Simulation summary

formula, space group, system, functional, remark, result, expt.
L12 VCo₃, -, +2% (111) biaxial strain, SCAN, -, density of states N(E) averaged over approximately EF ± 0.2 eV 0.618 states/eV per atom; Fermi velocity averaged over the Fermi surface 3.089 10⁵ m/s, -
Mn₂Fe₅Co, Imm2, -, MACE-MPA-0 (machine-learned potential), -, G_Hill 64.81 GPa; Young's modulus (Voigt–Reuss–Hill average) 162.7 GPa; VRH Poisson's ratio 0.255; longitudinal sound velocity vl (polycrystalline) 4.804 km s⁻¹; isotropic aggregate VS 2.756 km s⁻¹; Debye temperature from elastic constants 411.1 K, -
SiGe, P-4m2, -, DFT-PBEsol, -, volume 21.4 Å^3/atom, -
Hf₂MnSe₃S₃, Cm, -, DFT-HSE06, doubtful: it includes the strain energy of another functional's geometry, formation energy -1.24 eV/atom, -
C2H4N2Se2, P21/c, -, DFT (LDA), -, computed smallest direct gap 1.640 eV, -
Zr₂CoNiSi₂, R3̄m, -, AM05, -, density of states N(E) averaged over approximately EF ± 0.2 eV 0.795 states/eV per atom, -
Fe₂Co₃Pt₂Ni, I4̄m2, -, PET-OMat-S (machine-learned potential), -, volume 12.4 Å^3/atom, -
MnPd₃PtNi₃, P4̄m2, -, TASK, doubtful, magnetic moment 0.91 μB/atom, -
ScNb₄, C2/m, -, DFT-HSE06, -, computed band gap 0.00 eV, -
NbWCN, P3m1, P = 12 GPa, LAK, -, density of states N(E) averaged over approximately EF ± 0.2 eV 0.429 states/eV per atom, -
A15 niobium-germanium, -, -0.5% (111) biaxial strain, PET-MAD-S 1.6 (machine-learned potential), -, volume 17.1 Å^3/atom, unstrained Nb3Ge (Pm-3n): volume 17.25 Å³/atom (diffraction)
niobium oxide dibromide (NbOBr₂), C2, -, HSE06+D3, -, computed smallest direct gap 2.091 eV, -
CoIn₂, Fm3̄m, -, PET-OMat-S (machine-learned potential), -, lowest optical phonon frequency at Γ (imaginary shown as negative) 136.3 cm-1, -
KHf₂PbSe₆, C2/c, -, DFT-r2SCAN, -, density ρ 6.138 g/cm^3; average nearest-neighbour interatomic distance 2.729 Å; lattice constant a 16.05 Å; unit-cell parameter b 12.44 Å; lattice constant c 6.352 Å; conventional-cell β 113.2 deg, -
Ba2MnMoO6, P4/mmm, -, DFT-PBEsol, -, magnetic moment 0.30 μB/atom, -
CrIr₂Ni₉, P4/mmm, cell parameters taken from CrFe₂Ni₉, DFT-r2SCAN, -, average nearest-neighbour interatomic distance 2.479 Å; mean distance d_avg of the 12 nearest atoms from the Ir site 2.500 Å, -